crystal & symmetry & system & observed & functional & remark & result \\
\hline
SrZn$_{2}$As$_{2}$ & P-3m1 & temperature: 300, grain: 1 & - & Boltzmann equation in the hybrid HSE06 & - & direction-averaged lattice thermal conductivity κ$_{lat}$ at 300 K from the HSE06 phonon BTE 4.51 W/mK; lowest directional lattice thermal conductivity at 300 K from the Boltzmann transport equation with HSE06 3.32 W/mK; ratio of largest to smallest principal lattice thermal conductivity at 300 K from the phonon Boltzmann equation at the HSE06 level 1.54; avg. phonon linewidth/frequency (300 K, BTE, HSE06) 2.01 %; HSE06 BTE fraction of phonon thermal conductivity arising from intermode tunneling at 300 K 2.63 %; κ$_{l}$,avg (grain size 1 nm, 300 K, BTE/HSE06) 0.485 W/mK \\
SrCaLaBiO$_{6}$ & Pc & temperature: 300 & - & Boltzmann equation in the hybrid HSE06 & - & direction-averaged lattice thermal conductivity κ$_{lat}$ at 300 K from the HSE06 phonon BTE 2.27 W/mK; lowest directional lattice thermal conductivity at 300 K from the Boltzmann transport equation with HSE06 2.18 W/mK; ratio of largest to smallest principal lattice thermal conductivity at 300 K from the phonon Boltzmann equation at the HSE06 level 1.07; avg. phonon linewidth/frequency (300 K, BTE, HSE06) 3.73 %; HSE06 BTE fraction of phonon thermal conductivity arising from intermode tunneling at 300 K 17.08 % \\
Ca$_{4}$PdO$_{6}$ & R-3c & temperature: 300 & - & Boltzmann equation in the hybrid HSE06 & - & direction-averaged lattice thermal conductivity κ$_{lat}$ at 300 K from the HSE06 phonon BTE 3.79 W/mK; lowest directional lattice thermal conductivity at 300 K from the Boltzmann transport equation with HSE06 3.17 W/mK; ratio of largest to smallest principal lattice thermal conductivity at 300 K from the phonon Boltzmann equation at the HSE06 level 1.58; avg. phonon linewidth/frequency (300 K, BTE, HSE06) 2.23 %; HSE06 BTE fraction of phonon thermal conductivity arising from intermode tunneling at 300 K 15.48 % \\
wolframite-type ScNbO$_{4}$ & - & temperature: 300 & - & Boltzmann equation in the hybrid HSE06 & - & direction-averaged lattice thermal conductivity κ$_{lat}$ at 300 K from the HSE06 phonon BTE 8.50 W/mK; lowest directional lattice thermal conductivity at 300 K from the Boltzmann transport equation with HSE06 5.90 W/mK; ratio of largest to smallest principal lattice thermal conductivity at 300 K from the phonon Boltzmann equation at the HSE06 level 1.83; avg. phonon linewidth/frequency (300 K, BTE, HSE06) 1.85 %; HSE06 BTE fraction of phonon thermal conductivity arising from intermode tunneling at 300 K 5.98 % \\
Sn3Se4 & R-3m & temperature: 300 & - & Boltzmann equation in the hybrid HSE06+D3 & without scattering by electrons; metallic, and in good metals electrons carry most of the heat; the lattice part leaves out scattering by electrons, so may be too high & direction-averaged lattice thermal conductivity κ$_{lat}$ at 300 K from the HSE06 phonon BTE 1.97 W/mK; lowest directional lattice thermal conductivity at 300 K from the Boltzmann transport equation with HSE06 0.56 W/mK; ratio of largest to smallest principal lattice thermal conductivity at 300 K from the phonon Boltzmann equation at the HSE06 level 4.82 \\
wurtzite MgTe & P6$_{3}$mc & temperature: 300 & - & Boltzmann equation in the hybrid HSE06 & - & direction-averaged lattice thermal conductivity κ$_{lat}$ at 300 K from the HSE06 phonon BTE 15.27 W/mK; lowest directional lattice thermal conductivity at 300 K from the Boltzmann transport equation with HSE06 14.26 W/mK; ratio of largest to smallest principal lattice thermal conductivity at 300 K from the phonon Boltzmann equation at the HSE06 level 1.21; avg. phonon linewidth/frequency (300 K, BTE, HSE06) 0.94 %; HSE06 BTE fraction of phonon thermal conductivity arising from intermode tunneling at 300 K 0.21 % \\
Mg$_{2}$GeO$_{4}$ & Pnma & temperature: 300 & - & Boltzmann equation in the hybrid HSE06 & - & direction-averaged lattice thermal conductivity κ$_{lat}$ at 300 K from the HSE06 phonon BTE 6.99 W/mK; lowest directional lattice thermal conductivity at 300 K from the Boltzmann transport equation with HSE06 4.48 W/mK; ratio of largest to smallest principal lattice thermal conductivity at 300 K from the phonon Boltzmann equation at the HSE06 level 1.91; avg. phonon linewidth/frequency (300 K, BTE, HSE06) 1.78 %; HSE06 BTE fraction of phonon thermal conductivity arising from intermode tunneling at 300 K 6.40 % \\
Sr$_{2}$SF$_{2}$ & P-3m1 & temperature: 300 & - & Boltzmann equation in the hybrid HSE06 & - & direction-averaged lattice thermal conductivity κ$_{lat}$ at 300 K from the HSE06 phonon BTE 4.45 W/mK; lowest directional lattice thermal conductivity at 300 K from the Boltzmann transport equation with HSE06 4.21 W/mK; ratio of largest to smallest principal lattice thermal conductivity at 300 K from the phonon Boltzmann equation at the HSE06 level 1.17; avg. phonon linewidth/frequency (300 K, BTE, HSE06) 2.89 %; HSE06 BTE fraction of phonon thermal conductivity arising from intermode tunneling at 300 K 4.09 % \\
InAl$_{3}$P$_{4}$ & P-43m & temperature: 300, grain: 2 & - & Boltzmann equation in the hybrid HSE06 & - & direction-averaged lattice thermal conductivity κ$_{lat}$ at 300 K from the HSE06 phonon BTE 36.27 W/mK; lowest directional lattice thermal conductivity at 300 K from the Boltzmann transport equation with HSE06 36.27 W/mK; ratio of largest to smallest principal lattice thermal conductivity at 300 K from the phonon Boltzmann equation at the HSE06 level 1.00; avg. phonon linewidth/frequency (300 K, BTE, HSE06) 0.40 %; HSE06 BTE fraction of phonon thermal conductivity arising from intermode tunneling at 300 K 0.65 %; κ$_{l}$,avg (grain size 2 nm, 300 K, BTE/HSE06) 1.36 W/mK \\
Mg$_{2}$InSbO$_{6}$ & R3 & temperature: 300 & - & Boltzmann equation in the hybrid HSE06 & - & direction-averaged lattice thermal conductivity κ$_{lat}$ at 300 K from the HSE06 phonon BTE 8.72 W/mK; lowest directional lattice thermal conductivity at 300 K from the Boltzmann transport equation with HSE06 8.42 W/mK; ratio of largest to smallest principal lattice thermal conductivity at 300 K from the phonon Boltzmann equation at the HSE06 level 1.05; mean phonon Γ/ω (HSE06, 300 K) 1.5 %; relative coherence contribution to the lattice thermal conductivity at 300 K (HSE06) 3.55 % \\
Hg2ZnS3 & Cmc21 & temperature: 300 & - & Boltzmann equation in the hybrid HSE06 & - & direction-averaged lattice thermal conductivity κ$_{lat}$ at 300 K from the HSE06 phonon BTE 1.43 W/mK; avg. phonon linewidth/frequency (300 K, BTE, HSE06) 3.33 %; HSE06 BTE fraction of phonon thermal conductivity arising from intermode tunneling at 300 K 7.62 % \\
CaY$_{4}$Si$_{3}$O$_{13}$ & P6$_{3}$ & temperature: 300 & - & Boltzmann equation in the hybrid HSE06 & - & direction-averaged lattice thermal conductivity κ$_{lat}$ at 300 K from the HSE06 phonon BTE 1.54 W/mK; lowest directional lattice thermal conductivity at 300 K from the Boltzmann transport equation with HSE06 1.42 W/mK; ratio of largest to smallest principal lattice thermal conductivity at 300 K from the phonon Boltzmann equation at the HSE06 level 1.26; avg. phonon linewidth/frequency (300 K, BTE, HSE06) 3.74 %; HSE06 BTE fraction of phonon thermal conductivity arising from intermode tunneling at 300 K 47.51 % \\
AgInTe$_{2}$ & I-42d & temperature: 300 & thermal conductivity 0.8 W/(m K) (chalcopyrite, polycrystal, total thermal conductivity) & Boltzmann equation in the hybrid HSE06 & - & direction-averaged lattice thermal conductivity κ$_{lat}$ at 300 K from the HSE06 phonon BTE 2.36 W/mK; lowest directional lattice thermal conductivity at 300 K from the Boltzmann transport equation with HSE06 2.32 W/mK; ratio of largest to smallest principal lattice thermal conductivity at 300 K from the phonon Boltzmann equation at the HSE06 level 1.05; avg. phonon linewidth/frequency (300 K, BTE, HSE06) 4.15 %; HSE06 BTE fraction of phonon thermal conductivity arising from intermode tunneling at 300 K 3.55 % \\
Mg2SnGeN4 & Pc & temperature: 300, grain: 20 & - & Boltzmann equation in the hybrid HSE06 & - & direction-averaged lattice thermal conductivity κ$_{lat}$ at 300 K from the HSE06 phonon BTE 45.47 W/mK; lowest directional lattice thermal conductivity at 300 K from the Boltzmann transport equation with HSE06 42.46 W/mK; ratio of largest to smallest principal lattice thermal conductivity at 300 K from the phonon Boltzmann equation at the HSE06 level 1.13; avg. phonon linewidth/frequency (300 K, BTE, HSE06) 0.42 %; HSE06 BTE fraction of phonon thermal conductivity arising from intermode tunneling at 300 K 0.29 %; HSE06 mean lattice thermal conductivity κ$_{lat}$ at 300 K including boundary scattering in 20 nm grains 6 W/mK \\
TmAgW2O8 & I-4 & temperature: 300 & - & Boltzmann equation in the hybrid HSE06 & - & direction-averaged lattice thermal conductivity κ$_{lat}$ at 300 K from the HSE06 phonon BTE 1.58 W/mK; lowest directional lattice thermal conductivity at 300 K from the Boltzmann transport equation with HSE06 1.50 W/mK; ratio of largest to smallest principal lattice thermal conductivity at 300 K from the phonon Boltzmann equation at the HSE06 level 1.08; mean phonon Γ/ω (HSE06, 300 K) 4.5 %; relative coherence contribution to the lattice thermal conductivity at 300 K (HSE06) 26.09 % \\
Sb2AsS2 & C2/m & temperature: 300 & - & Boltzmann equation in the hybrid HSE06+D3 & - & direction-averaged lattice thermal conductivity κ$_{lat}$ at 300 K from the HSE06 phonon BTE 1.41 W/mK; lowest directional lattice thermal conductivity at 300 K from the Boltzmann transport equation with HSE06 0.72 W/mK; ratio of largest to smallest principal lattice thermal conductivity at 300 K from the phonon Boltzmann equation at the HSE06 level 3.70; avg. phonon linewidth/frequency (300 K, BTE, HSE06) 6.20 %; HSE06 BTE fraction of phonon thermal conductivity arising from intermode tunneling at 300 K 13.00 % \\
double perovskite Ca$_{2}$NiWO$_{6}$ & - & temperature: 300 & - & Boltzmann equation in the hybrid HSE06 & without scattering by spins & direction-averaged lattice thermal conductivity κ$_{lat}$ at 300 K from the HSE06 phonon BTE 4.70 W/mK; lowest directional lattice thermal conductivity at 300 K from the Boltzmann transport equation with HSE06 4.31 W/mK; ratio of largest to smallest principal lattice thermal conductivity at 300 K from the phonon Boltzmann equation at the HSE06 level 1.18 \\
GaAlN$_{2}$ & Pna2$_{1}$ & temperature: 300 & - & Boltzmann equation in the hybrid HSE06 & - & direction-averaged lattice thermal conductivity κ$_{lat}$ at 300 K from the HSE06 phonon BTE 112.09 W/mK; smallest principal value of the lattice thermal conductivity tensor at 300 K (HSE06) 111.4 W/mK; ratio of largest to smallest principal lattice thermal conductivity at 300 K from the phonon Boltzmann equation at the HSE06 level 1.01; avg. phonon linewidth/frequency (300 K, BTE, HSE06) 0.32 %; HSE06 BTE fraction of phonon thermal conductivity arising from intermode tunneling at 300 K 0.13 % \\
Ag$_{2}$CdGeTe$_{4}$ & I-4 & temperature: 300 & - & Boltzmann equation in the hybrid HSE06 & - & direction-averaged lattice thermal conductivity κ$_{lat}$ at 300 K from the HSE06 phonon BTE 1.25 W/mK; lowest directional lattice thermal conductivity at 300 K from the Boltzmann transport equation with HSE06 1.23 W/mK; ratio of largest to smallest principal lattice thermal conductivity at 300 K from the phonon Boltzmann equation at the HSE06 level 1.06; avg. phonon linewidth/frequency (300 K, BTE, HSE06) 4.65 %; HSE06 BTE fraction of phonon thermal conductivity arising from intermode tunneling at 300 K 6.98 % \\
Na$_{2}$BaGeO$_{4}$ & I-42m & temperature: 300 & - & Boltzmann equation in the hybrid HSE06 & - & direction-averaged lattice thermal conductivity κ$_{lat}$ at 300 K from the HSE06 phonon BTE 2.04 W/mK; lowest directional lattice thermal conductivity at 300 K from the Boltzmann transport equation with HSE06 1.59 W/mK; ratio of largest to smallest principal lattice thermal conductivity at 300 K from the phonon Boltzmann equation at the HSE06 level 1.43; avg. phonon linewidth/frequency (300 K, BTE, HSE06) 4.62 %; HSE06 BTE fraction of phonon thermal conductivity arising from intermode tunneling at 300 K 17.50 % \\
MgZrO$_{3}$ & R3c & temperature: 300 & - & Boltzmann equation in the hybrid HSE06 & - & direction-averaged lattice thermal conductivity κ$_{lat}$ at 300 K from the HSE06 phonon BTE 10.30 W/mK; lowest directional lattice thermal conductivity at 300 K from the Boltzmann transport equation with HSE06 9.88 W/mK; ratio of largest to smallest principal lattice thermal conductivity at 300 K from the phonon Boltzmann equation at the HSE06 level 1.13; avg. phonon linewidth/frequency (300 K, BTE, HSE06) 1.58 %; HSE06 BTE fraction of phonon thermal conductivity arising from intermode tunneling at 300 K 3.72 % \\
BaAuO$_{2}$ & C2/m & temperature: 300 & - & Boltzmann equation in the hybrid HSE06 & - & direction-averaged lattice thermal conductivity κ$_{lat}$ at 300 K from the HSE06 phonon BTE 3.61 W/mK; lowest directional lattice thermal conductivity at 300 K from the Boltzmann transport equation with HSE06 2.50 W/mK; ratio of largest to smallest principal lattice thermal conductivity at 300 K from the phonon Boltzmann equation at the HSE06 level 2.19; avg. phonon linewidth/frequency (300 K, BTE, HSE06) 3.20 %; HSE06 BTE fraction of phonon thermal conductivity arising from intermode tunneling at 300 K 5.10 % \\
zircon-type ThGeO$_{4}$ & - & temperature: 300 & - & Boltzmann equation in the hybrid HSE06 & - & direction-averaged lattice thermal conductivity κ$_{lat}$ at 300 K from the HSE06 phonon BTE 11.43 W/mK; lowest directional lattice thermal conductivity at 300 K from the Boltzmann transport equation with HSE06 10.81 W/mK; ratio of largest to smallest principal lattice thermal conductivity at 300 K from the phonon Boltzmann equation at the HSE06 level 1.17; avg. phonon linewidth/frequency (300 K, BTE, HSE06) 1.24 %; HSE06 BTE fraction of phonon thermal conductivity arising from intermode tunneling at 300 K 2.49 % \\
Ga$_{2}$GeTe & I-42d & temperature: 300 & - & Boltzmann equation in the hybrid HSE06 & - & direction-averaged lattice thermal conductivity κ$_{lat}$ at 300 K from the HSE06 phonon BTE 9.43 W/mK; lowest directional lattice thermal conductivity at 300 K from the Boltzmann transport equation with HSE06 8.80 W/mK; ratio of largest to smallest principal lattice thermal conductivity at 300 K from the phonon Boltzmann equation at the HSE06 level 1.11; avg. phonon linewidth/frequency (300 K, BTE, HSE06) 0.95 %; HSE06 BTE fraction of phonon thermal conductivity arising from intermode tunneling at 300 K 1.47 % \\
ZnO & F-43m & temperature: 300 & ZnO (wurtzite, P63mc): thermal conductivity 60 W/(m K) (300 K) & Boltzmann equation in the hybrid HSE06 & - & direction-averaged lattice thermal conductivity κ$_{lat}$ at 300 K from the HSE06 phonon BTE 59.70 W/mK; lowest directional lattice thermal conductivity at 300 K from the Boltzmann transport equation with HSE06 59.70 W/mK; ratio of largest to smallest principal lattice thermal conductivity at 300 K from the phonon Boltzmann equation at the HSE06 level 1.00; avg. phonon linewidth/frequency (300 K, BTE, HSE06) 0.82 %; HSE06 BTE fraction of phonon thermal conductivity arising from intermode tunneling at 300 K 0.66 % \\
Ga3O3N & R-3m & temperature: 300 & - & Boltzmann equation in the hybrid HSE06 & - & direction-averaged lattice thermal conductivity κ$_{lat}$ at 300 K from the HSE06 phonon BTE 14.35 W/mK; lowest directional lattice thermal conductivity at 300 K from the Boltzmann transport equation with HSE06 14.28 W/mK; ratio of largest to smallest principal lattice thermal conductivity at 300 K from the phonon Boltzmann equation at the HSE06 level 1.01; avg. phonon linewidth/frequency (300 K, BTE, HSE06) 2.07 %; HSE06 BTE fraction of phonon thermal conductivity arising from intermode tunneling at 300 K 3.57 % \\
SrTi$_{4}$O$_{9}$ & P4/n & temperature: 300 & - & Boltzmann equation in the hybrid HSE06 & - & direction-averaged lattice thermal conductivity κ$_{lat}$ at 300 K from the HSE06 phonon BTE 5.31 W/mK; lowest directional lattice thermal conductivity at 300 K from the Boltzmann transport equation with HSE06 2.66 W/mK; ratio of largest to smallest principal lattice thermal conductivity at 300 K from the phonon Boltzmann equation at the HSE06 level 2.50; avg. phonon linewidth/frequency (300 K, BTE, HSE06) 1.51 %; HSE06 BTE fraction of phonon thermal conductivity arising from intermode tunneling at 300 K 8.00 % \\
calcite-type ScBO$_{3}$ & R-3c & temperature: 300 & thermal conductivity 23 W/(m K) (along c, 300 K, absolute steady-state longitudinal heat flow) & Boltzmann equation in the hybrid HSE06 & - & direction-averaged lattice thermal conductivity κ$_{lat}$ at 300 K from the HSE06 phonon BTE 18.45 W/mK; lowest directional lattice thermal conductivity at 300 K from the Boltzmann transport equation with HSE06 17.74 W/mK; ratio of largest to smallest principal lattice thermal conductivity at 300 K from the phonon Boltzmann equation at the HSE06 level 1.06; avg. phonon linewidth/frequency (300 K, BTE, HSE06) 1.07 %; HSE06 BTE fraction of phonon thermal conductivity arising from intermode tunneling at 300 K 2.16 % \\
SrGaAsO & P63mc & temperature: 300 & - & Boltzmann equation in the hybrid HSE06 & - & direction-averaged lattice thermal conductivity κ$_{lat}$ at 300 K from the HSE06 phonon BTE 8.26 W/mK; lowest directional lattice thermal conductivity at 300 K from the Boltzmann transport equation with HSE06 4.51 W/mK; ratio of largest to smallest principal lattice thermal conductivity at 300 K from the phonon Boltzmann equation at the HSE06 level 2.24; avg. phonon linewidth/frequency (300 K, BTE, HSE06) 1.00 %; HSE06 BTE fraction of phonon thermal conductivity arising from intermode tunneling at 300 K 0.75 % \\
CaPtTeO$_{6}$ & P312 & temperature: 300 & - & Boltzmann equation in the hybrid HSE06 & - & direction-averaged lattice thermal conductivity κ$_{lat}$ at 300 K from the HSE06 phonon BTE 15.83 W/mK; lowest directional lattice thermal conductivity at 300 K from the Boltzmann transport equation with HSE06 5.11 W/mK; ratio of largest to smallest principal lattice thermal conductivity at 300 K from the phonon Boltzmann equation at the HSE06 level 4.15; avg. phonon linewidth/frequency (300 K, BTE, HSE06) 0.65 %; HSE06 BTE fraction of phonon thermal conductivity arising from intermode tunneling at 300 K 0.83 % \\
CuIn$_{2}$AsTe$_{2}$ & I-4m2 & temperature: 300 & - & Boltzmann equation in the hybrid HSE06 & - & direction-averaged lattice thermal conductivity κ$_{lat}$ at 300 K from the HSE06 phonon BTE 8.04 W/mK; lowest directional lattice thermal conductivity at 300 K from the Boltzmann transport equation with HSE06 5.93 W/mK; ratio of largest to smallest principal lattice thermal conductivity at 300 K from the phonon Boltzmann equation at the HSE06 level 1.53; avg. phonon linewidth/frequency (300 K, BTE, HSE06) 1.36 %; HSE06 BTE fraction of phonon thermal conductivity arising from intermode tunneling at 300 K 0.83 % \\
Ba2La2MgTi3O12 & P1 & temperature: 300 & - & Boltzmann equation in the hybrid HSE06 & - & direction-averaged lattice thermal conductivity κ$_{lat}$ at 300 K from the HSE06 phonon BTE 1.66 W/mK; lowest directional lattice thermal conductivity at 300 K from the Boltzmann transport equation with HSE06 1.53 W/mK; ratio of largest to smallest principal lattice thermal conductivity at 300 K from the phonon Boltzmann equation at the HSE06 level 1.21; avg. phonon linewidth/frequency (300 K, BTE, HSE06) 6.16 %; HSE06 BTE fraction of phonon thermal conductivity arising from intermode tunneling at 300 K 50.36 % \\